DFT results

rutile-type ZrO2 (P42/mnm), (001) in-plane biaxial strain of +3.6% by DFT-PBEsol -> volume per atom 13 Å^3/atom; vs experiment: unstrained ZrO2 (P21/c): volume 11.73 Å³/atom (298 K, diffraction)
KSbO2 (R-3m) by DFT-PBE -> formation energy per atom -1.2 eV atom⁻¹
Mn2PtNiSb2 (P-62m) by DFT-PBEsol -> magnetic moment per atom 1.2 μB per atom
Li2HgPb (P63/mmc) by WC -> bulk modulus B_0 36 GPa
Sr2TiSnO6 (I4/m), (001) in-plane biaxial strain of +1% by rigid-ion Morse (force field) (remark: doubtful) -> strain-induced change in total energy 2.178 meV/atom, avg. in-plane stress (+ = tension) 2.684 GPa
β-NaFeO2-type MgSiN2, (010) in-plane biaxial strain of +3% by DFT (LDA) -> electron effective mass m* 0.36 m0
HgZn7Se4S4 (Pm) by DFT-PBEsol -> electron effective mass m* 0.11 m0
CsRbSnBr2Cl4 (I-4m2) by DFT-PBE -> volume per atom 35 Å^3/atom
Pd2CuSn (P21/m) by PET-MAD-S 1.6 (machine-learned potential) -> bulk modulus B_0 123 GPa
BiSbSe2Te (C2/m), -1% uniaxial strain along [001] by PBE+D3(BJ) -> volume per atom 29 Å^3/atom
Hf3MoSi4 (Pm) by DFT-PBE -> D_calc 9.392 g/cc, nearest-neighbor distance averaged over all atoms 2.562 Å, unit-cell parameter a 5.138 Å, cell parameter along the b axis 3.850 Å, c-axis lattice parameter 6.648 Å, β angle of the conventional unit cell 91.21 °
HfO2 (Pa-3) by DFT-PBEsol -> bulk modulus B_0 250 GPa; vs experiment: HfO2 (PbCl2 type, Pnma): bulk modulus 340 GPa
HfZrW2S8 (C2/m) by DFT-r2SCAN -> mean W-site bond distance (CN = 6) 2.434 Å
Al5C3N (P63/mmc), +2% [0001] uniaxial strain, lateral dimensions fixed by PBE+D3 -> calculated direct band gap 2.117 eV
Cs4Ni3ZnF12 (R-3m) by PBE+U -> formation energy per atom -2.7 eV atom⁻¹
GeSiO4 (Cmmm), +1% uniaxial deformation along [100] by MACE-MPA-0 (machine-learned potential) -> volume per atom 9 Å^3/atom
SnGeSi (Imma) by WC (remark: doubtful: it includes the strain energy of another functional's geometry) -> formation energy per atom 0.1 eV atom⁻¹
BaHfS3 (P3m1) by DFT-PBEsol -> harmonic mean of the directional hole effective masses 0.825 m0, VRH shear modulus G 22.56 GPa, VRH-averaged elastic modulus E 60.94 GPa, elastic tensor component C11 105.3 GPa, elastic tensor component C12 76.02 GPa
Co5Rh (Pmm2), on the lattice of Ru5Rh by DFT (LDA) -> density of states within about 0.4 eV of the Fermi energy 1.377 states/eV per atom, spin polarisation of the electronic states near the Fermi level -54.54 %, largest on-site spin moment 1.883 Bohr magnetons
MgAl2O4 spinel (Fd-3m) by B3LYP -> calculated energy band gap 7.6 eV
InAl3As4 (P2/m) by DFT (LDA) -> density of states within about 0.2 eV of the Fermi energy 0.292 states/eV per atom
GeSi3 (P3m1), (0001) in-plane biaxial strain of +2.4% by GFN1-xTB (tight binding) -> electron effective mass m* 0.31 m0
beta-Sn by DFT-PBE -> min. optical phonon freq. at Γ (imag. as negative) 40.80 cm⁻¹
2H-InAs by RPBE -> volume per atom 31 Å^3/atom; vs experiment: InAs (F-43m): volume 27.79 Å³/atom (diffraction)